Calculated properties

Q: What does LDA give for Ni3AgCu2Bi2 [Pmm2] (-2.4% uniaxial strain along [010])?
A: The computed band gap is 0.00 eV.

Task: estimate the PBE result for MnP-type NiSi (sheared by +1.12% between the [100] and [010] axes).
Answer: computed band gap 0.00 eV
Experimentally, unstrained NiSi (Pnma) has a band gap of 0 eV (metallic, no gap).

Task: estimate the PBE result for PdNi [P-3m1, No. 164] ((0001) biaxial strain, ε∥ = -3%, ε⊥ = 0).
Answer: density of states within about 0.2 eV of the Fermi level 1.811 states/eV per atom, mean Fermi velocity 2.326 10⁵ m/s, spin polarisation near the Fermi level -71.26 % and largest spin moment on one atom 0.792 μB

Q: What does PET-OMAD-S+D3(BJ) (machine-learned potential) give for GaAlInP3 [P3m1, No. 156] (P3m1 site ordering, fraction of unlike pairs = 50%)?
A: The volume is 21.3 Å³/atom.

Task: estimate the PET-OMat-S+D3(BJ) (machine-learned potential) result for Cs4PbCTe [R3m].
Answer: volume 52.9 Å³/atom

Q: What does LDA give for CaSnO2 [Pmma, No. 51]?
A: The formation energy is -2.39 eV/atom.

Task: estimate the PBE result for rutile TiO2 [P42/mnm, No. 136] (ε_[001] = +1.2%, uniaxial).
Answer: volume 10.7 Å³/atom
When unstrained TiO2 (P42/mnm) is measured, the volume is 10.38 Å³/atom (diffraction).

Task: estimate the r²SCAN result for LaSnPd2 [P4/mmm].
Answer: bulk modulus 92 GPa

Task: estimate the PBE result for Pb4SSe3 [P4/mmm, No. 123] (ε_[001] = -4.5%, uniaxial) (remark: doubtful).
Answer: energy relative to the unstrained cell 27.06 meV/atom

Q: What does WC give for Ga2AlAs3 [P3m1, No. 156]?
A: The computed band gap is 0.68 eV.

Task: estimate the PBE result for gamma′-Ni3Al (ε = +2.4% along [001], all other strain components zero).
Answer: density of states within about 0.2 eV of the Fermi level 0.891 states/eV per atom, mean Fermi velocity 2.378 10⁵ m/s, spin polarisation near the Fermi level -40.91 % and largest spin moment on one atom 0.253 μB
Experimentally, unstrained Ni3Al (cubic Cu3Au type (L1_2), Pm-3m) has an ordered moment of 0.075 μB (for Ni, magnetisation).

Task: estimate the PBE+D3(BJ) result for Ga4Te2SeS [Cm, No. 8].
Answer: bulk modulus 29 GPa

Task: estimate the MS2 result for ZnMn2O4 [Imma, No. 74].
Answer: largest spin moment on one atom 4.192 μB

Task: estimate the LDA result for RuNi3Si4 [Pm, No. 6] (remark: doubtful: it includes the strain energy of another functional's geometry).
Answer: formation energy -0.58 eV/atom

Task: estimate the PBEsol result for MgSn2CoO4 [Pm, No. 6].
Answer: density 5.692 g/cm³, mean distance to the nearest neighbour 2.050 Å, lattice constant a 5.685 Å, lattice constant b 3.368 Å, lattice constant c 11.83 Å and β of the conventional cell 97.86 °

Task: estimate the PBEsol result for Hf2ZrTiO8 [Pm, No. 6] (biaxial ε∥ = +3%, (001) plane).
Answer: lattice constant a 5.876 Å, lattice constant b 3.497 Å, lattice constant c 7.076 Å, density 7.633 g/cm³, mean distance to the nearest neighbour 2.007 Å and shortest distance from Hf to its first shell of neighbours 2.035 Å

Task: estimate the LDA result for a 2D slab of TaTe2 (remark: without LO-TO splitting).
Answer: highest zone-center phonon frequency 214 cm-1

Task: estimate the PBEsol result for antiperovskite MgCo3C [Pm-3m, No. 221].
Answer: net magnetic moment 0.20 μB/atom

Q: What does SevenNet-l3i5 (machine-learned potential) give for GaAlO3 [R-3]?
A: The volume is 9.4 Å³/atom.

Task: estimate the MACE-MPA-0 (machine-learned potential) result for CsPt2S3 [R-3m, No. 166].
Answer: formation energy -0.71 eV/atom

Task: estimate the mBJ result for chalcopyrite MgSiP2 ((001) biaxial strain, ε∥ = +3%, ε⊥ = 0).
Answer: mean electron effective mass 0.40 m_e

Task: estimate the EAM (force field) result for W7Mo [P-4m2, No. 115].
Answer: volume 16.6 Å³/atom

Task: estimate the PBE result for PdO [F-43m] (remark: doubtful: a missing or small moment may come from starting with too little spin, or none).
Answer: formation energy 0.20 eV/atom
In the lab, PdO (P42/mmc) shows a formation enthalpy of -115.56 kJ/mol (298 K).

Task: estimate the PBEsol result for BaSe3 [P-421m, No. 113] (ε_[100] = -3%, uniaxial) (remark: doubtful).
Answer: mean electronic relative permittivity 9.587 and long-wavelength refractive index (mean over directions) 3.096